| crystal | space group | functional | volume [Å³ per atom] | observed |
|---|---|---|---|---|
| Ge2As2Te5 | P-3m1 | r²SCAN+rVV10 | 27.3 | - |
| LiGaTe2 (lithium gallium telluride) | Pna21 | r²SCAN+rVV10 | 29.6 | - |
| LiV2H4 | C2/m | r²SCAN | 7.9 | - |
| MnSO3·H2O | C2 | r²SCAN+U | 11.5 | - |
| AlLi4RbO4 | C2221 | r²SCAN | 11.5 | - |
| Hf3GeO8 | P1 | GGA-PBE | 11.5 | - |
| KI (potassium iodide) | P63/mmc | r²SCAN+rVV10 | 53.9 | KI (Fm-3m): volume 44.09 Å³/atom (diffraction) |
| SnRhNd | P-62m | GGA-PBE | 22.6 | - |
| V2BiRb3O8 | P-3m1 | r²SCAN | 17.9 | - |
| LiY2CuSn2 | P3m1 | r²SCAN | 22.3 | - |
| HgRbOBr | Pmma | GGA-PBE | 34.1 | - |
| InAlO3 | C2/m | r²SCAN | 11.8 | - |